DFT results

crystal	symmetry	system	method	remark	atomic volume [Å^3/atom]	measured
HfVGe2	Imm2	-	DFT-r2SCAN	-	17.8	-
ZnBa₃O	Pm3̄m, #221	-	SevenNet-0 (machine-learned potential)	-	33.8	-
Cs2LiScCl6	P-3m1	-	DFT-PBEsol	-	27.5	Cs2LiScCl6 (R-3m): volume = 27.66 Å³/atom (diffraction)
KRbNaInF6	F-43m	-	DFT-r2SCAN	-	15.9	-
Ga₂Ni₃Ba	P6/mmm, #191	-	MACE-MPA-0 (machine-learned potential)	-	17.1	-
ScInS3	P21/m	-	HSE06+D3	-	24.7	-
PdCoNb	Imm2, #44	-	DFT-HSE06	doubtful	14.3	-
Zr₃STe₅	P3m1, #156	-	BEEF-vdW	-	31.2	-
ordered Ga₁.₅Al₀.₅PBi	R3m, #160	-	DFT-PBEsol	-	25.7	-
Be₂CsCl₅	C2, #5	-	DFT-PBEsol	-	25.1	-
ordered In₀.₅Ga₀.₅N	P4̄m2, #115	at 20 gigapascals	PET-OMat-S (machine-learned potential)	-	12.4	-
ZnCuPt₂	Pmm2, #25	-	DFT-r2SCAN	-	14.0	-
MoHfS₃Te	P3m1, #156	at 4 gigapascals	HSE06+D3(BJ)	-	18.5	-
Zn₂Pt₄HfMg	P4/mmm, #123	-	DFT-r2SCAN	-	15.6	-
zinc-blende indium nitride	-	-1.2% equibiaxial strain in (001)	PET-OMAD-S+D3(BJ) (machine-learned potential)	-	15.1	unstrained InN (P63mc): volume = 15.39 Å³/atom (diffraction)
wurtzite beryllium oxide	P6₃mc, #186	at 2 gigapascals	DFT-r2SCAN	-	6.8	BeO (P63mc) at ambient pressure: volume = 6.90 Å³/atom (diffraction)
BiSbIn2O6	Pmn21	-	DFT-PBEsol	-	13.5	-
RhCuZr₄	P4/mmm, #123	-	DFT-r2SCAN	-	19.4	-
Ca2LaBiO6	R-3	-	HISS	-	15.1	-
ordered In₀.₇₅Ga₀.₂₅P₀.₅Sb₀.₅	Cm, #8	at 2 gigapascals	MACE-MPA-0 (machine-learned potential)	-	28.4	-
Sc₂NS	R3̄m, #166	-	DFT (LDA)	-	13.5	-
Cd2Si2P3Sb	C2	-	DFT-r2SCAN	-	23.3	-
TiCd₆O₈	Fm3̄m, #225	-	r2SCAN+D3(BJ)	-	13.3	-
ordered PtI₀.₅Br₁.₅	P1, #1	-1% equibiaxial strain in (001)	DFT-PBEsol	-	28.5	-
Bi₂SrO₆	P3̄1m, #162	-	SCAN+rVV10	-	15.9	volume = 15.77 Å³/atom (diffraction)
ordered In₀.₅Ga₀.₅Sb	P4̄m2, #115	-	DFT-PBEsol	-	31.5	-
ordered In₀.₅Al₀.₅	Cmcm, #63	-	DFT-r2SCAN	-	21.2	-
Na2V2Br5Cl	Amm2	-	DFT-r2SCAN	not the ground state; doubtful: two programs disagree under PBEsol	29.7	-
GaCuC₄N₄	P4̄3m, #215	-	DFT-PBEsol	-	19.5	-
GaB₄As₄Sb	Imm2, #44	-	HISS	-	15.9	-
ordered In₀.₂₅Ga₀.₅Al₀.₂₅As	R3m, #160	-	SCAN	-	24.1	-
SrGaAlTe4	P4/nbm	-	PBEsol+D3	-	31.3	-